Q: What does r2SCAN+rVV10 give for C<sub>6</sub>H<sub>6</sub>NO<sub>6</sub>P in P2<sub>1</sub>, monoclinic?
A: The bulk modulus is 17 GPa.

Q: What does r2SCAN shifted to the HSE06 gap+SOC give for Po1 Se2 Y2 in Immm, orthorhombic?
A: The refractive index at long wavelengths is 2.72, the electronic permittivity is 7.41, the refractive index at 589 nm is 3.63, the birefringence at long wavelengths is 0.337, the birefringence at 589 nm is 1.274 and the onset of direct absorption at 1 per μm is 2.08 eV.

Q: What does r2SCAN shifted to the HSE06 gap give for SrCuInS<sub>3</sub> (strontium copper indium sulfide) in P2<sub>1</sub>/m, monoclinic?
A: The computed onset above band gap is 0.43 eV, the onset of direct absorption at 10 per μm is 2.92 eV, the direct absorption at 589 nm is 1.1 per μm and the efficiency of an ideal solar cell 0.5 μm thick by direct absorption is 19.0 %.

Q: What does DFT-r2SCAN give for Ca2Cu in Pnma?
A: The nearest neighbours (Ca–Cu) is 2.99 Å.

Q: What does DFT-r2SCAN give for Ni3Pt4Ga2 in C2/m?
A: The elastic constant (C44) is 74.4 GPa, the elastic constant (C55) is 53.2 GPa, the elastic constant (C66) is 85.2 GPa, the elastic constant (C15) is 24.4 GPa, the elastic constant (C25) is -3.8 GPa and the elastic constant (C35) is -20.3 GPa.

Q: What does DFT-r2SCAN give for ScZrSi<sub>2</sub> (scandium zirconium silicide) in Amm2, orthorhombic?
A: The states at the Fermi level per eV per atom of its element (Sc 3d) is 0.56, the states at the Fermi level per eV per atom of its element (Zr 4d) is 0.69 and the states at the Fermi level per eV per atom of its element (Si 3p) is 0.077.

Task: estimate the r2SCAN+rVV10 result for In4PbBi3 in I4/mcm.
Answer: states at the Fermi level per eV per atom of its element (In 5s) 0.12, states at the Fermi level per eV per atom of its element (In 5p) 0.20, states at the Fermi level per eV per atom of its element (Pb 6s) 0.058, states at the Fermi level per eV per atom of its element (Pb 6p) 0.15, states at the Fermi level per eV per atom of its element (Bi 6s) 0.023 and states at the Fermi level per eV per atom of its element (Bi 6p) 0.57

Task: estimate the r2SCAN+U result for Fr2LiPuBr6 in Fm-3m.
Answer: formation energy -1.99 eV per atom

Task: estimate the DFT-r2SCAN result for Ru4O3F9 in P1.
Answer: shear modulus 43.3 GPa, Young's modulus 104 GPa, Poisson ratio 0.20, density 5.35 g/cm³, hydrostatic bulk modulus 52.5 GPa and universal anisotropy index 3.5

Task: estimate the DFT-r2SCAN result for intermetallic Hf<sub>4</sub>FePd in P4/mcc, tetragonal.
Answer: mean Bader charge (Hf) 0.92 e, mean Bader charge (Fe) -2.04 e and mean Bader charge (Pd) -1.64 e

Q: What does r2SCAN+rVV10 give for Cs<sub>4</sub>In<sub>2</sub>S<sub>5</sub> (cesium indium sulfide) in P-1, triclinic?
A: The band centre from the valence band top (filled shells, S 3p) is -1.18 eV.

Experimentally, C6HF3N4 (P212121) has a volume of 13.06 Å³/atom (110 K, diffraction).
Task: estimate the r2SCAN+rVV10 result for C<sub>6</sub>HF<sub>3</sub>N<sub>4</sub> in P2<sub>1</sub>2<sub>1</sub>2<sub>1</sub>, orthorhombic.
Answer: volume 12.4 Å³ per atom